{"compound": "alpha-molybdenum disilicide", "space_group": "No. 139", "method": "PET-MAD-S 1.6 (machine-learned potential)", "remark": "without LO-TO splitting", "highest zone-center phonon [cm⁻¹]": 424, "experimental value": "highest zone-centre phonon 440 cm⁻¹ (Raman scattering)"}
{"compound": "AlInO₃", "space_group": "No. 160", "system": "-2.25% biaxial strain in the (10-10) plane", "method": "MACE-MPA-0 (machine-learned potential)", "remark": "without LO-TO splitting", "highest zone-center phonon [cm⁻¹]": 654}
{"compound": "Al₂PSb", "space_group": "No. 160", "method": "MACE-MPA-0 (machine-learned potential)", "remark": "without LO-TO splitting", "highest zone-center phonon [cm⁻¹]": 408}
{"compound": "rock salt zirconium nitride", "system": "+3% biaxial strain in the (001) plane, other dimensions held", "method": "PET-OMAD-S (machine-learned potential)", "remark": "without LO-TO splitting", "highest zone-center phonon [cm⁻¹]": 490}